Relaxed structures from a DFT study of Ag on Y's site in Y3Al5O12 (Ia-3d)

They can include metastable forms and reference structures, such as a clean host or a free molecule. Learned potentials proposed many of the starting structures, and made any amorphous part.

A periodic cell (AgAl40O96Y23, charge +1, atomic moments summing to 2.7 μB), relaxed in r2SCAN:
160
Lattice="0 0 -12.0104 0 12.0104 0 12.0104 0 0" pbc="T T T"
Al 5.998 -0.001 -12.006
Al 8.999 1.504 -12
Al 3.007 4.505 -12.008
Al 3.012 10.494 -12.007
O 5.387 1.781 -11.627
O 6.616 4.216 -11.638
O 0.602 7.795 -11.647
O 11.402 10.235 -11.64
O 1.766 11.626 -11.459
O 7.785 0.367 -11.399
O 4.22 5.635 -11.395
O 10.226 6.375 -11.406
O 9.628 2.627 -10.789
O 2.399 3.372 -10.788
O 8.41 8.644 -10.795
O 3.611 9.38 -10.784
Y 0.014 3.025 -10.522
Al 6.021 2.995 -10.511
Y 6.01 9.008 -10.509
Al 12.002 9.013 -10.524
O 11.67 0.653 -10.205
O 0.372 5.399 -10.228
O 6.373 6.613 -10.216
O 5.617 11.404 -10.212
O 3.345 1.205 -9.641
O 8.648 4.79 -9.608
O 2.634 7.218 -9.608
O 9.397 10.806 -9.613
O 7.232 2.393 -9.373
O 4.793 3.586 -9.382
O 10.806 8.409 -9.376
O 1.238 9.568 -9.393
Al 4.483 0.002 -9.005
Y 7.507 0.001 -9.007
Al 10.532 0.003 -9.006
Al 3.026 3.012 -9.01
Al 9.017 3 -9.007
Al 1.497 6.005 -9.011
Y 4.51 6.009 -9.01
Al 7.515 6.007 -9.006
Y 10.512 6.013 -9.01
Al 2.998 9.002 -9.013
Al 9.017 9.012 -9.009
Ag 1.501 0.07 -8.939
O 1.245 2.425 -8.606
O 10.812 3.607 -8.643
O 4.783 8.438 -8.631
O 7.23 9.62 -8.641
O 9.395 1.211 -8.4
O 2.622 4.779 -8.408
O 8.646 7.225 -8.404
O 3.345 10.815 -8.352
O 5.619 0.609 -7.798
O 6.374 5.399 -7.798
O 0.374 6.611 -7.793
O 11.669 11.381 -7.801
Y 6.021 3.008 -7.505
Al 11.985 3.001 -7.484
Y 0.025 8.996 -7.509
Al 6.016 9.019 -7.504
O 3.62 2.634 -7.233
O 8.414 3.369 -7.219
O 2.403 8.638 -7.219
O 9.628 9.392 -7.227
O 1.759 0.403 -6.575
O 10.229 5.636 -6.612
O 4.22 6.372 -6.622
O 7.784 11.645 -6.615
O 11.393 1.777 -6.373
O 0.603 4.214 -6.373
O 6.612 7.797 -6.378
O 5.387 10.23 -6.382
Al 5.998 0.001 -6.007
Al 11.989 -0.001 -5.995
Al 3.03 1.526 -6.005
Y 8.995 1.503 -5.999
Y 3.008 4.509 -5.997
Al 9.013 4.508 -6.002
Al 0.002 6.007 -6.005
Al 6.009 6.008 -6.006
Al 3.009 7.502 -6.006
Y 9.013 7.509 -6.007
Y 2.99 10.496 -5.982
Al 8.995 10.508 -6.013
O 6.601 1.789 -5.638
O 5.4 4.22 -5.638
O 11.412 7.796 -5.64
O 0.604 10.231 -5.638
O 4.204 0.365 -5.401
O 7.795 5.639 -5.404
O 1.793 6.37 -5.406
O 10.222 11.637 -5.421
O 2.402 2.637 -4.793
O 9.615 3.371 -4.788
O 3.606 8.638 -4.792
O 8.4 9.38 -4.793
Al 6.003 3.007 -4.501
Y 12.007 3.012 -4.499
Y 6.005 9.007 -4.504
Al 12.008 9.01 -4.504
O 0.381 0.602 -4.228
O 11.643 5.399 -4.22
O 5.636 6.611 -4.219
O 6.367 11.41 -4.219
O 8.641 1.211 -3.61
O 3.373 4.789 -3.608
O 9.379 7.223 -3.611
O 2.631 10.792 -3.609
O 4.787 2.398 -3.372
O 7.22 3.605 -3.369
O 1.214 8.404 -3.374
O 10.795 9.622 -3.374
Al 7.501 0.002 -3.001
Al 3.002 3.004 -3.001
Al 9.006 3.003 -3
Y 1.503 6.003 -3.005
Al 4.506 6.004 -3.002
Y 7.508 6.005 -3.003
Al 10.51 6.007 -3.005
Al 3.003 9.004 -3
Al 9.008 9.009 -3.004
Al 1.505 12.007 -3.002
Y 4.502 12.009 -2.995
Y 10.503 12.008 -3
O 10.795 2.386 -2.637
O 1.211 3.604 -2.637
O 7.221 8.406 -2.633
O 4.789 9.612 -2.633
O 2.629 1.215 -2.398
O 9.38 4.789 -2.397
O 3.371 7.218 -2.398
O 8.642 10.803 -2.395
O 6.369 0.605 -1.783
O 5.637 5.399 -1.785
O 11.644 6.611 -1.79
O 0.367 11.409 -1.792
Y 6.002 3.002 -1.499
Al 12.006 3.002 -1.506
Y 0 9.004 -1.505
Al 6.003 9.006 -1.5
O 8.403 2.631 -1.211
O 3.602 3.369 -1.212
O 9.616 8.642 -1.217
O 2.402 9.37 -1.214
O 10.232 0.377 -0.571
O 1.791 5.636 -0.603
O 7.795 6.375 -0.601
O 4.209 11.643 -0.599
O 0.601 1.79 -0.369
O 11.408 4.216 -0.37
O 5.398 7.792 -0.366
O 6.605 10.223 -0.365
Y 2.979 1.5 -0.013
Y 9.011 4.504 0
Al 0 6.008 -0.005
Al 6.007 6.004 0.001
Y 3.004 7.503 -0.004
Al 9.012 7.508 -0.002
Y 9.005 10.51 -0.001
Al 0.006 12.006 -0.007

A periodic cell (AgAl40O96Y23, charge +3, atomic moments summing to 0.9 μB), relaxed in r2SCAN:
160
Lattice="0 0 -12.0104 0 12.0104 0 12.0104 0 0" pbc="T T T"
Al 8.951 1.504 -11.997
Al 3.005 4.495 -11.989
Al 3.101 10.351 -11.998
Al 5.968 12 -11.984
O 0.586 7.783 -11.691
O 11.268 10.223 -11.744
O 5.342 1.768 -11.612
O 6.607 4.198 -11.64
O 7.752 0.357 -11.396
O 4.22 5.618 -11.379
O 10.237 6.364 -11.411
O 1.692 11.015 -11.028
O 9.619 2.609 -10.791
O 2.4 3.343 -10.778
O 8.46 8.64 -10.809
O 3.751 9.272 -10.798
Al 11.914 9.018 -10.668
Al 6.011 2.984 -10.51
Y 12.004 3.01 -10.516
Y 6.072 8.95 -10.526
O 11.702 0.619 -10.247
O 0.381 5.396 -10.231
O 6.387 6.609 -10.23
O 5.589 11.401 -10.211
O 1.321 9.97 -9.997
O 3.199 1.147 -9.558
O 8.648 4.783 -9.614
O 2.599 7.281 -9.607
O 9.425 10.809 -9.618
O 7.229 2.384 -9.376
O 4.775 3.553 -9.379
O 10.918 8.464 -9.364
Y 7.508 0 -9.009
Al 10.553 0.016 -9.041
Al 9.007 2.996 -9.009
Al 3.012 3.06 -8.987
Al 1.493 6.032 -9.019
Y 4.528 6.008 -9.011
Al 7.529 6.012 -9.015
Y 10.517 5.984 -9.019
Al 3.155 8.987 -9.036
Al 9.046 9.035 -9.019
Al 4.463 11.979 -8.993
Ag 1.506 0.3 -8.709
O 10.801 3.615 -8.65
O 7.262 9.624 -8.652
O 1.214 2.481 -8.575
O 4.844 8.401 -8.619
O 9.42 1.206 -8.403
O 2.624 4.81 -8.423
O 8.683 7.239 -8.435
O 3.31 10.776 -8.39
O 11.819 11.462 -7.865
O 5.595 0.606 -7.802
O 6.381 5.404 -7.81
O 0.365 6.623 -7.794
Y 6.023 3.01 -7.503
Al 11.948 3.04 -7.456
Y 0.011 8.942 -7.463
Al 6.062 9.023 -7.505
O 2.355 8.662 -7.316
O 3.604 2.65 -7.227
O 8.416 3.364 -7.221
O 9.672 9.409 -7.241
O 10.229 5.632 -6.612
O 4.216 6.39 -6.645
O 7.786 11.643 -6.624
O 1.79 0.435 -6.526
O 11.411 1.782 -6.36
O 0.603 4.23 -6.36
O 6.638 7.795 -6.382
O 5.394 10.229 -6.4
Al 2.988 7.518 -6.064
Al 6.008 0 -6.013
Y 8.991 1.506 -5.999
Al 3.067 1.554 -5.968
Y 3.008 4.531 -5.99
Al 9.013 4.501 -5.999
Al 6.01 6.009 -6.013
Al 12.009 6 -6.002
Y 9 7.499 -6.011
Y 3.01 10.504 -5.998
Al 9.004 10.51 -6.025
Al 12.002 0.023 -5.95
O 11.412 7.813 -5.653
O 0.604 10.242 -5.666
O 6.598 1.788 -5.645
O 5.391 4.225 -5.644
O 10.239 11.64 -5.456
O 4.213 0.359 -5.393
O 7.793 5.632 -5.41
O 1.786 6.394 -5.428
O 2.4 2.65 -4.779
O 9.623 3.365 -4.784
O 3.583 8.649 -4.842
O 8.407 9.379 -4.811
Al 6.002 3.01 -4.509
Y 12.006 3.02 -4.479
Al -0.001 9.031 -4.515
Y 6.007 9.002 -4.514
O 0.38 0.587 -4.199
O 11.649 5.4 -4.226
O 5.631 6.614 -4.233
O 6.367 11.405 -4.226
O 8.633 1.199 -3.605
O 3.365 4.784 -3.609
O 9.385 7.213 -3.633
O 2.622 10.788 -3.612
O 4.785 2.398 -3.377
O 7.221 3.599 -3.377
O 1.209 8.405 -3.394
O 10.794 9.641 -3.391
Al 3.005 3.007 -3.009
Al 9.004 2.996 -3.001
Y 1.502 5.997 -3.013
Al 4.509 5.996 -3.018
Y 7.507 5.994 -3.015
Al 10.505 5.991 -3.013
Al 3.001 8.993 -3.025
Al 8.999 8.994 -3.026
Al 1.51 12.001 -2.976
Y 4.497 12 -3.025
Al 7.485 12.005 -2.996
Y 10.486 12.008 -3.003
O 7.217 8.399 -2.654
O 10.798 2.364 -2.62
O 1.218 3.581 -2.615
O 4.777 9.609 -2.644
O 2.639 1.215 -2.386
O 9.383 4.775 -2.396
O 3.369 7.211 -2.425
O 8.626 10.79 -2.4
O 6.33 0.573 -1.769
O 5.629 5.376 -1.796
O 11.645 6.583 -1.798
O 0.404 11.413 -1.727
Y 11.994 8.968 -1.56
Al 0.015 2.946 -1.491
Y 6.014 2.999 -1.51
Al 5.993 8.982 -1.521
O 9.604 8.611 -1.256
O 8.376 2.627 -1.215
O 3.602 3.356 -1.196
O 2.417 9.33 -1.224
O 10.168 0.389 -0.61
O 1.795 5.614 -0.604
O 7.798 6.356 -0.61
O 4.095 11.655 -0.543
O 11.43 4.167 -0.36
O 5.411 7.752 -0.4
O 6.554 10.21 -0.369
O 0.648 1.693 -0.348
Y 2.994 1.547 -0.069
Y 8.943 10.493 -0.058
Y 9.007 4.495 -0.007
Al 0.002 5.984 -0.017
Al 6.015 5.984 -0.015
Y 3.02 7.449 -0.042
Al 9.021 7.488 -0.027
Al 11.855 11.986 -0.023

A periodic cell (AgAl20O48Y11, charge +3, net moment 1 μB), relaxed in HSE06 with forces of up to 0.13 eV/Å left:
80
Lattice="6.0052 6.0052 -6.0052 6.0052 6.0052 6.0052 6.0052 -6.0052 -6.0052" pbc="T T T"
O 11.717 0.64 -10.25
Al 10.564 0.026 -9.06
O 13.213 2.455 -8.578
O 9.415 1.203 -8.425
Al 11.919 3.016 -7.46
O 8.445 3.319 -7.213
O 7.796 -0.376 -6.613
O 6.684 -4.299 -6.357
O 11.411 1.751 -6.371
O 12.546 4.217 -6.348
Al 9.001 -1.501 -5.989
Y 8.999 1.456 -6.023
Al 9.103 4.355 -5.966
Y 14.95 4.526 -6.046
Al 11.967 5.999 -5.965
Al 11.997 0.01 -5.948
O 6.567 1.795 -5.693
O 10.234 -0.376 -5.417
O 13.756 6.384 -5.412
O 7.689 4.996 -5.014
O 8.412 -2.662 -4.784
O 14.479 2.665 -4.793
O 9.77 3.264 -4.779
Al 5.911 3.041 -4.656
Y 5.997 -2.999 -4.522
Y 12.074 2.966 -4.486
O 6.375 -0.597 -4.222
O 12.399 0.591 -4.2
O 11.601 5.408 -4.2
O 7.334 3.974 -4.009
O 8.607 1.265 -3.586
O 15.425 4.812 -3.602
O 9.174 7.134 -3.54
O 4.916 2.475 -3.352
O 13.222 8.403 -3.38
Al 9.02 -2.941 -2.994
Y 4.505 -0.028 -3.033
Al 7.479 0.029 -2.998
Y 10.509 0.01 -2.996
Al 3.047 3.046 -3.013
Al 9.159 2.984 -3.017
Al 10.458 5.957 -2.981
Y 13.514 6.006 -3.004
Al 15.008 8.994 -3.015
O 4.79 -2.389 -2.656
Ag 7.516 6.321 -2.69
O 10.853 2.374 -2.597
O 13.267 3.599 -2.627
O 8.619 -1.195 -2.413
O 2.69 1.24 -2.413
O 9.297 4.772 -2.368
O 5.847 5.473 -1.88
O 6.319 0.593 -1.766
O 11.606 6.589 -1.803
Al 12.081 2.97 -1.482
Y 12.02 8.992 -1.548
Y 6.013 2.927 -1.45
O 8.329 2.656 -1.3
O 9.607 8.645 -1.254
O 3.655 3.389 -1.2
O 10.162 0.409 -0.635
O 4.091 -0.346 -0.53
O 7.805 6.441 -0.54
O 11.428 4.176 -0.368
Y 2.997 1.557 -0.082
Al 11.854 -0.007 -0.022
Al 8.935 1.525 -0.037
Y 9.016 4.491 0.003
Al 12.016 5.995 -0.017
Al 9.102 7.557 0.013
O 6.602 4.227 0.339
O 11.253 10.239 0.262
O 5.354 1.807 0.383
O 10.223 6.354 0.613
O 9.588 2.638 1.17
Al 6.012 3.021 1.5
O 8.639 4.788 2.404
O 4.779 3.594 2.624
Al 7.535 6.013 3.03
O 6.407 5.426 4.267

A periodic cell (AgAl20O48Y11, charge +1, net moment 3 μB), relaxed in HSE06:
80
Lattice="6.0052 6.0052 -6.0052 6.0052 6.0052 6.0052 6.0052 -6.0052 -6.0052" pbc="T T T"
O 11.689 0.663 -10.189
Al 10.537 -0.004 -8.992
Al 9.021 2.99 -9.006
O 13.245 2.424 -8.605
O 9.395 1.2 -8.403
Al 11.967 3.005 -7.475
O 8.423 3.351 -7.222
O 7.791 -0.373 -6.616
O 6.605 -4.205 -6.378
O 11.39 1.778 -6.364
O 12.607 4.207 -6.363
Al 9.001 -1.511 -6.014
Al 11.981 -0.006 -5.985
Y 8.991 1.495 -6
Al 9.014 4.496 -6.007
Y 15.026 4.508 -5.996
O 6.6 1.786 -5.656
O 7.789 5.637 -5.492
O 10.223 -0.38 -5.42
O 13.806 6.357 -5.4
O 8.407 -2.643 -4.788
O 14.427 2.647 -4.8
O 9.609 3.369 -4.785
Y 6.027 -2.965 -4.528
Al 6.009 3.001 -4.51
Y 12.008 3.012 -4.499
O 6.369 -0.608 -4.222
O 12.388 0.6 -4.227
O 11.624 5.401 -4.207
O 8.661 1.181 -3.616
O 15.41 4.803 -3.607
O 9.33 7.211 -3.609
O 4.795 2.392 -3.374
O 7.233 3.515 -3.371
O 13.237 8.398 -3.376
Y 4.507 0.008 -2.995
Al 7.505 -0.008 -3.009
Y 10.514 -0.007 -3.01
Al 3.017 3.003 -3.003
Al 8.972 2.972 -3.022
Al 10.493 6.019 -3.006
Y 13.517 6.003 -3.005
Ag 7.514 6.162 -2.849
O 4.813 -2.406 -2.65
O 13.228 3.608 -2.65
O 10.782 2.429 -2.639
O 8.644 -1.223 -2.4
O 2.639 1.211 -2.405
O 9.34 4.824 -2.339
O 6.38 0.597 -1.793
O 5.697 5.4 -1.797
O 11.633 6.612 -1.803
Y 6.04 2.982 -1.519
Al 12.014 3.009 -1.511
Y 12.038 9.012 -1.506
O 8.419 2.629 -1.203
O 3.62 3.375 -1.22
O 9.637 8.648 -1.226
O 4.222 -0.371 -0.611
O 10.246 0.364 -0.572
O 7.782 6.412 -0.575
O 11.394 4.22 -0.382
Al 0.046 -0.018 -0.032
Al 6.002 -0.001 -0.001
Y 2.979 1.486 -0.024
Al 9.015 1.492 0.006
Y 8.996 4.481 0.036
Al 12.009 6.008 -0.012
Al 9.063 7.54 0.004
O 5.398 1.783 0.37
O 6.618 4.219 0.358
O 11.42 10.228 0.365
O 10.211 6.358 0.596
O 9.636 2.62 1.216
Al 6.022 2.993 1.489
O 8.655 4.785 2.393
O 4.802 3.587 2.623
Al 3.043 3.024 2.997
Al 7.521 5.999 2.993
O 6.366 5.395 4.183

A periodic cell (AgAl20O48Y11), relaxed in HSE06 with forces of up to 0.18 eV/Å left:
80
Lattice="6.0052 6.0052 -6.0052 6.0052 6.0052 6.0052 6.0052 -6.0052 -6.0052" pbc="T T T"
O 11.737 0.658 -10.224
Al 10.583 0.024 -9.056
Al 9.02 2.996 -9.012
O 13.224 2.551 -8.614
O 9.419 1.193 -8.418
Al 11.988 3.046 -7.487
O 8.419 3.332 -7.237
O 7.803 -0.377 -6.614
O 6.611 -4.198 -6.399
O 11.42 1.796 -6.375
O 12.609 4.234 -6.34
Al 9.027 -1.514 -6.022
Y 9.018 1.495 -6.013
Al 9.02 4.488 -6.038
Y 15.028 4.509 -5.995
Al 6.05 5.987 -6.011
Al 11.998 6.004 -5.994
O 6.605 1.771 -5.678
O 7.802 5.627 -5.58
O 10.262 -0.375 -5.475
O 13.804 6.366 -5.382
O 8.433 -2.65 -4.801
O 14.427 2.669 -4.775
O 9.619 3.37 -4.805
Y 6.034 -3 -4.503
Al 6.004 2.97 -4.521
Y 12.004 3.015 -4.505
O 6.388 -0.607 -4.214
O 12.357 0.624 -4.182
O 11.604 5.41 -4.195
O 8.681 1.178 -3.637
O 15.432 4.813 -3.598
O 9.173 7.108 -3.556
O 4.786 2.376 -3.379
O 7.222 3.426 -3.383
O 13.226 8.4 -3.377
Al 8.971 -2.961 -2.974
Y 4.512 -0.004 -3.006
Al 7.518 0.006 -3.007
Y 10.511 0.018 -2.985
Al 3.027 3.015 -3.005
Al 8.972 2.996 -3.023
Al 10.448 5.958 -2.98
Y 13.52 6.008 -3.001
Ag 7.514 6.179 -2.832
O 4.785 -2.385 -2.642
O 10.785 2.435 -2.638
O 13.229 3.625 -2.645
O 8.67 -1.181 -2.377
O 2.633 1.214 -2.4
O 9.29 4.792 -2.347
O 5.854 5.451 -1.902
O 6.386 0.604 -1.789
O 11.611 6.593 -1.81
Y 6.063 2.962 -1.533
Al 12.009 3.024 -1.509
Y 12.013 8.998 -1.507
O 8.412 2.611 -1.197
O 3.642 3.38 -1.235
O 9.609 8.638 -1.206
O 4.232 -0.375 -0.627
O 10.244 0.368 -0.571
O 11.402 4.222 -0.367
O 7.805 6.398 -0.447
Y 2.957 1.469 -0.042
Al 9.019 1.496 0.02
Y 8.988 4.502 0.004
Al 6.052 6.034 0.041
Al 12.01 6 -0.006
Al 9.041 7.525 0.044
O 5.376 1.768 0.378
O 6.59 4.207 0.354
O 11.408 10.208 0.365
O 10.239 6.365 0.618
O 9.627 2.636 1.22
Al 5.997 2.985 1.49
O 8.637 4.794 2.396
O 4.762 3.534 2.63
Al 7.506 6.001 3.009
O 6.342 5.372 4.18

A periodic cell (AgAl20O48Y11, charge -1, net moment 1 μB), relaxed in HSE06:
80
Lattice="6.0052 6.0052 -6.0052 6.0052 6.0052 6.0052 6.0052 -6.0052 -6.0052" pbc="T T T"
O 11.647 0.659 -10.26
Al 10.577 0.01 -9.031
Al 14.992 3.009 -8.997
O 13.228 2.567 -8.624
O 9.403 1.199 -8.418
Al 11.999 3.04 -7.493
O 8.416 3.335 -7.231
O 7.807 -0.369 -6.618
O 6.617 -4.202 -6.395
O 11.411 1.802 -6.374
O 12.612 4.229 -6.34
Al 9.021 -1.509 -6.021
Al 6.009 -0.007 -6.01
Y 9.02 1.494 -6.01
Al 9.016 4.491 -6.034
Y 15.028 4.511 -6.002
Al 6.033 5.998 -5.998
Al 12.007 6.01 -5.998
O 6.608 1.777 -5.673
O 7.795 5.625 -5.572
O 10.243 -0.374 -5.439
O 13.81 6.369 -5.386
O 8.418 -2.634 -4.805
O 14.423 2.669 -4.779
O 9.625 3.369 -4.807
Y 6.027 -3.027 -4.494
Al 6.008 2.974 -4.517
Y 12.006 3.006 -4.497
O 6.386 -0.594 -4.212
O 12.356 0.621 -4.192
O 11.624 5.413 -4.204
O 8.678 1.185 -3.632
O 15.411 4.805 -3.596
O 9.31 7.193 -3.614
O 4.784 2.386 -3.378
O 7.229 3.436 -3.383
O 13.222 8.395 -3.372
Al 3.01 -3.007 -3.01
Y 4.508 -0.001 -3.005
Al 7.523 0.003 -3.005
Y 10.515 0.007 -2.996
Al 3.017 3.011 -2.999
Al 8.991 3.01 -3.011
Al 10.454 5.982 -2.993
Y 13.518 6.005 -3.003
Ag 7.513 6.117 -2.892
O 4.78 -2.389 -2.635
O 10.798 2.407 -2.635
O 13.224 3.623 -2.64
O 8.673 -1.189 -2.382
O 2.633 1.213 -2.409
O 9.382 4.754 -2.345
O 6.385 0.594 -1.791
O 5.714 5.394 -1.815
O 11.626 6.596 -1.804
Y 6.046 3.007 -1.53
Al 12.009 3.018 -1.503
Y 12.009 9.004 -1.508
O 8.408 2.614 -1.2
O 3.618 3.364 -1.223
O 9.617 8.639 -1.201
O 4.235 -0.375 -0.616
O 10.231 0.368 -0.596
O 11.42 4.216 -0.353
O 7.801 6.39 -0.435
Y 2.973 1.473 0.003
Al 9.02 1.5 0.014
Y 8.997 4.515 -0.024
Al 6.037 6.016 0.006
Al 9.03 7.521 0.037
O 5.4 1.78 0.361
O 6.606 4.203 0.369
O 11.405 10.206 0.367
O 10.244 6.373 0.614
O 9.609 2.65 1.213
Al 6.003 2.987 1.493
O 8.638 4.795 2.408
O 4.781 3.569 2.628
Al 7.501 6.004 3.005
O 6.346 5.376 4.187

A periodic cell (AgAl20O48Y11, charge -2), relaxed in HSE06 with forces of up to 0.12 eV/Å left:
80
Lattice="6.0052 6.0052 -6.0052 6.0052 6.0052 6.0052 6.0052 -6.0052 -6.0052" pbc="T T T"
O 11.529 0.66 -10.302
Al 10.553 -0.001 -9.011
O 13.238 2.571 -8.635
O 9.374 1.211 -8.421
Al 12.011 3.028 -7.504
O 8.41 3.339 -7.229
O 7.81 -0.365 -6.623
O 6.617 -4.208 -6.392
O 11.398 1.808 -6.376
O 12.612 4.223 -6.346
Al 9.02 -1.506 -6.019
Al 6.008 -0.012 -6.009
Y 9.017 1.49 -6.01
Al 9.01 4.498 -6.035
Y 15.024 4.511 -6.006
Al 6.01 6.005 -5.996
O 6.607 1.781 -5.671
O 7.782 5.626 -5.575
O 10.212 -0.366 -5.383
O 13.816 6.369 -5.395
O 8.402 -2.618 -4.804
O 14.414 2.665 -4.787
O 9.624 3.37 -4.815
Y 6.02 -3.063 -4.485
Al 6.006 2.975 -4.512
Y 12.004 3.004 -4.495
O 6.379 -0.583 -4.214
O 12.351 0.621 -4.198
O 11.646 5.415 -4.219
O 9.492 7.296 -3.667
O 8.671 1.191 -3.627
O 15.379 4.792 -3.596
O 4.778 2.393 -3.377
O 7.233 3.434 -3.382
O 13.211 8.392 -3.37
Y 4.503 -0.001 -3.007
Al 7.522 0 -3.006
Y 10.513 -0.001 -3.005
Al 3.002 3.002 -2.995
Al 9.006 3.014 -3.004
Ag 7.508 6.004 -3.004
Al 10.468 6.004 -3.006
Y 13.511 6.004 -3.006
Al 9.006 8.994 -3.008
O 4.778 -2.395 -2.633
O 10.81 2.376 -2.639
O 13.212 3.617 -2.64
O 8.671 -1.192 -2.384
O 2.631 1.208 -2.423
O 9.493 4.712 -2.345
O 6.379 0.582 -1.797
O 11.646 6.595 -1.793
O 5.523 5.344 -1.713
Al 12.002 3.012 -1.499
Y 6.021 3.063 -1.528
Y 12.003 9.006 -1.513
O 8.401 2.617 -1.208
O 3.577 3.333 -1.207
O 9.624 8.639 -1.198
O 4.234 -0.374 -0.613
O 10.212 0.365 -0.627
O 7.783 6.383 -0.436
O 11.438 4.207 -0.334
Y 8.995 4.527 -0.063
Al 6.008 0.01 -0.002
Al 9.02 1.505 0.008
Al 6.011 6.003 -0.015
Al 9.01 7.512 0.023
Y 2.989 1.474 0.057
O 5.433 1.797 0.328
O 6.616 4.206 0.381
O 11.398 10.201 0.366
O 10.238 6.377 0.606
O 9.583 2.67 1.202
Al 5.997 2.991 1.494
O 8.636 4.795 2.417
O 4.804 3.626 2.633
Al 9.007 3.001 2.989
Al 7.494 6.004 2.999
O 6.345 5.383 4.192

A periodic cell (AgAl20O48Y11, charge +4), relaxed in HSE06 with forces of up to 0.18 eV/Å left:
80
Lattice="6.0052 6.0052 -6.0052 6.0052 6.0052 6.0052 6.0052 -6.0052 -6.0052" pbc="T T T"
O 11.828 0.637 -10.15
Al 10.5 0.022 -9.079
Al 9.012 -2.979 -8.976
O 13.151 2.431 -8.546
O 9.386 1.199 -8.439
Al 11.865 3.052 -7.442
O 8.431 3.312 -7.232
O 7.776 -0.4 -6.621
O 6.612 -4.204 -6.365
O 11.37 1.779 -6.348
O 12.602 4.2 -6.348
Al 8.989 -1.538 -6.005
Y 8.978 1.47 -6.028
Al 8.999 4.464 -6.005
Y 14.98 4.525 -6.031
Al 11.987 5.977 -5.993
Al 11.959 0.005 -5.942
O 6.584 1.751 -5.703
O 7.777 5.607 -5.601
O 10.216 -0.396 -5.42
O 13.78 6.366 -5.405
O 8.396 -2.681 -4.772
O 14.49 2.646 -4.794
Al 5.588 2.774 -4.773
O 9.534 3.334 -4.724
Y 6.013 -2.936 -4.55
Y 12.076 2.98 -4.504
O 12.428 0.593 -4.264
O 6.339 -0.623 -4.234
O 11.573 5.39 -4.215
O 8.605 1.189 -3.609
O 15.419 4.788 -3.629
O 9.102 7.136 -3.476
O 13.232 8.396 -3.407
O 4.89 2.419 -3.285
Al 9.033 -2.946 -3.003
Y 4.49 -0.059 -2.952
Y 10.526 -0.076 -3.035
Al 7.472 -0.029 -3.015
Al 9.217 2.768 -2.983
Al 10.454 6.028 -3.042
Y 13.496 5.994 -3.018
Al 15.01 8.981 -3.014
O 7.987 4.619 -2.87
O 4.777 -2.392 -2.673
O 13.243 3.619 -2.653
Ag 7.316 6.465 -2.676
O 10.895 2.305 -2.643
O 8.623 -1.225 -2.415
O 2.657 1.217 -2.413
O 9.323 4.681 -2.364
O 6.37 0.591 -1.78
O 5.726 5.539 -1.849
O 11.576 6.587 -1.827
Y 12.087 9.037 -1.582
Al 12.059 2.996 -1.506
Y 6.034 2.864 -1.434
O 8.423 2.598 -1.277
O 3.653 3.38 -1.219
O 9.621 8.661 -1.245
O 7.813 6.409 -0.683
O 4.229 -0.416 -0.606
O 10.255 0.352 -0.548
O 11.339 4.21 -0.429
Y 2.927 1.439 -0.06
Al 9.007 1.474 -0.007
Al 11.995 5.965 -0.049
Al 9.045 7.547 -0.032
Y 8.993 4.464 0.103
O 6.602 4.215 0.312
O 11.381 10.21 0.339
O 5.362 1.772 0.382
O 10.211 6.41 0.609
O 9.632 2.606 1.196
Al 6.013 2.995 1.477
O 8.637 4.774 2.372
O 4.783 3.556 2.602
Al 7.528 6.005 2.988
O 6.342 5.375 4.136
Al 6.073 5.975 5.926

A periodic cell (AgAl20O48Y11, net moment 2 μB), relaxed in HSE06 with forces of up to 0.12 eV/Å left:
80
Lattice="6.0052 6.0052 -6.0052 6.0052 6.0052 6.0052 6.0052 -6.0052 -6.0052" pbc="T T T"
O 11.7 0.639 -10.198
Al 10.551 -0.001 -9.01
Al 9.019 2.997 -9.009
O 13.236 2.512 -8.628
O 9.398 1.199 -8.41
Al 12.003 3.02 -7.498
O 8.413 3.353 -7.224
O 7.795 -0.367 -6.619
O 6.609 -4.21 -6.379
O 11.404 1.792 -6.377
O 12.604 4.224 -6.352
Al 9.014 -1.503 -6.022
Y 9.011 1.496 -6.014
Al 9.018 4.49 -6.014
Y 15.015 4.508 -6.002
Al 6.023 5.995 -6.009
Al 12.001 6.006 -6.002
O 6.599 1.779 -5.665
O 7.781 5.619 -5.477
O 10.238 -0.371 -5.437
O 13.8 6.371 -5.398
O 8.413 -2.629 -4.804
O 14.419 2.651 -4.792
O 9.618 3.367 -4.794
Y 6.036 -2.997 -4.492
Al 5.998 2.984 -4.519
Y 12.009 3.007 -4.506
O 6.375 -0.601 -4.219
O 12.366 0.612 -4.206
O 11.624 5.405 -4.205
O 8.665 1.187 -3.626
O 15.403 4.804 -3.606
O 9.323 7.195 -3.639
O 4.789 2.388 -3.374
O 7.23 3.49 -3.389
O 13.225 8.399 -3.37
Al 8.984 -2.987 -2.993
Y 4.506 -0.001 -3.006
Al 7.51 -0.001 -3.005
Y 10.51 0 -3.006
Al 3.013 3.007 -3.008
Al 8.983 2.986 -3.018
Ag 7.527 6.006 -3.008
Al 10.476 6.004 -3.005
Y 13.516 6.005 -3.006
O 4.79 -2.39 -2.637
O 10.784 2.428 -2.636
O 13.224 3.609 -2.642
O 8.665 -1.188 -2.385
O 2.634 1.211 -2.404
O 9.322 4.813 -2.372
O 6.375 0.599 -1.793
O 5.696 5.364 -1.818
O 11.624 6.604 -1.806
Y 6.037 2.996 -1.518
Al 12.009 3.011 -1.502
Y 12.01 9.001 -1.507
O 8.413 2.627 -1.207
O 3.614 3.367 -1.224
O 9.618 8.642 -1.216
O 4.211 -0.364 -0.608
O 10.238 0.369 -0.574
O 7.782 6.39 -0.534
O 11.399 4.219 -0.37
Y 2.978 1.497 -0.013
Al 9.014 1.501 0.011
Y 8.981 4.507 0.006
Al 6.024 6.013 -0.002
Al 12.001 6.002 -0.009
Al 9.018 7.519 0.003
O 5.393 1.784 0.365
O 6.609 4.208 0.369
O 11.404 10.217 0.365
O 10.217 6.368 0.602
O 9.62 2.636 1.217
Al 6.004 2.992 1.496
O 8.639 4.792 2.398
O 4.779 3.575 2.631
Al 7.506 6.004 2.999
O 6.361 5.392 4.2
